{"formula": "BaP2N4", "sg": "I-4m2", "xc": "r2SCAN", "G [GPa]": 32.4, "Young modulus [GPa]": 87}
{"formula": "HfVF6", "sg": "R-3", "xc": "r2SCAN", "formation enthalpy [eV/atom]": -3.69}
{"formula": "Na2LiAgF6", "sg": "Fm-3m", "xc": "r2SCAN", "density ρ [g/cm^3]": 3.61, "energy above the convex hull of competing phases [meV/atom]": 122, "cohesive energy Ec [eV/atom]": 3.42}
{"formula": "HoPaO4", "sg": "P4/mmm", "xc": "r2SCAN", "formation enthalpy [eV/atom]": -4.04}
{"formula": "LuAuSi", "sg": "P63mc", "case": "treated as non-magnetic", "xc": "r2SCAN", "bulk modulus B [GPa]": 112}
{"formula": "CsBi2BS5", "sg": "C2/m", "case": "treated as non-magnetic", "xc": "r²SCAN+rVV10", "density ρ [g/cm^3]": 4.90, "cohesive energy Ec [eV/atom]": 3.72}
{"formula": "Al2Te2Se", "sg": "Imm2", "xc": "HSEsol", "volume [Å³/atom]": 29.4}
{"formula": "Cs2AsBrCl4", "sg": "I4mm", "xc": "r2SCAN", "electronic contribution to the dielectric constant from r2SCAN": 3.00}
{"formula": "CoGeO3", "sg": "Fddd", "experiment": "CoGeO3 (C2/c): ordered moment = 4.39 μB (single crystal, for Co, 3 K, single-crystal neutron diffraction)", "xc": "r²SCAN+U", "maximum local moment m_max [μ_B]": 2.59, "μ_0M_s [T]": 0.00, "lowest energy among non-FM spin configurations, referenced to FM [meV per magnetic atom]": -6}
{"formula": "Ag2TeI6", "sg": "C2", "xc": "r2SCAN", "volume [Å³/atom]": 39.7}
{"formula": "YCrBr", "sg": "P-3m1", "xc": "r²SCAN+rVV10", "volume [Å³/atom]": 26.2}
{"formula": "BaCoTeO6", "sg": "C2/c", "xc": "r²SCAN+U", "density ρ [g/cm^3]": 5.38, "energy above the convex hull of competing phases [meV/atom]": 3}
{"formula": "HgPtSe3", "sg": "R-3", "xc": "r²SCAN+rVV10", "density ρ [g/cm^3]": 9.14, "energy above the convex hull of competing phases [meV/atom]": 56, "cohesive energy Ec [eV/atom]": 3.31}
{"formula": "YIrPb", "sg": "P-62m", "xc": "r2SCAN", "volume [Å³/atom]": 22.0}
{"formula": "Tl2NiMnCl6", "sg": "P4/mmm", "xc": "r²SCAN+U+rVV10 fit to orders", "width of the magnon spectrum from mapping the energies of magnetic orders onto a spin model [meV]": 115, "paramagnetic Curie temperature θp by total-energy mapping of magnetic orders [K]": -284, "magnon velocity from energy mapping [km/s]": 14.2}
{"formula": "LiAuF2", "sg": "P42/mcm", "xc": "r2SCAN", "density ρ [g/cm^3]": 6.59, "energy above the convex hull of competing phases [meV/atom]": 159, "cohesive energy Ec [eV/atom]": 3.55}
{"formula": "Ca2CrVO6", "sg": "P21", "xc": "r²SCAN+U", "formation enthalpy [eV/atom]": -2.86}
{"formula": "CeZrF7", "sg": "P21", "xc": "r²SCAN+U", "remark": "the magnetic order is undecided", "net magnetization [Bohr magnetons per atom]": 0.11}
{"formula": "NbNI", "sg": "Pmmn", "xc": "r²SCAN+rVV10", "formation enthalpy [eV/atom]": -0.95}
{"formula": "MnNb3S6", "sg": "P6322", "experiment": "density = 4.78 g/cm³ (X-ray)", "xc": "r²SCAN+rVV10", "density ρ [g/cm^3]": 4.82, "energy above the convex hull of competing phases [meV/atom]": -35, "cohesive energy Ec [eV/atom]": 5.56, "density of states at the Fermi energy [per eV per atom]": 0.33}
{"formula": "Nb3C14Te6", "sg": "P-6", "xc": "r²SCAN+rVV10", "volume [Å³/atom]": 17.3}
{"formula": "chalcopyrite ZnSnP2", "xc": "r²SCAN+rVV10", "net magnetization [Bohr magnetons per atom]": 0.00}
{"formula": "VO2", "sg": "I4/m", "experiment": "VO2 (P21/c): density = 4.654 g/cm³", "xc": "r²SCAN+U", "density ρ [g/cm^3]": 4.05, "energy above the convex hull of competing phases [meV/atom]": 7}
{"formula": "Lu2Pd4ZnIn", "sg": "P4/mmm", "xc": "PBE", "theoretical electronic band gap [eV]": 0.00}